DFT results

| crystal | space group | system | functional | remark | calculated bandgap energy [eV] | experiment |
|---|---|---|---|---|---|---|
| WMoS2Se2 | P3m1 | +2% uniaxial strain along [11-20] | PBE+D3(BJ) | doubtful: the gap is so narrow that the bands may be crossed or inverted | 0.03 | WMoS2Se2 (alloy, P63/mmc): optical gap = 1.74 eV (nanostructure, UV-Vis absorbance) |
| Na2YAuCl6 | Fm-3m, No. 225 | - | PBEsol+SOC | - | 1.62 | - |
| Cu2MnSnTe4 | I-42m, No. 121 | - | DFT-r2SCAN | - | 0.00 | - |
| MnTe | Cmc21 | - | WC | - | 1.36 | MnTe (P63/mmc): band gap = 1.3 eV (roughly, an indirect gap, at liquid-helium temperature, on a bulk sample) |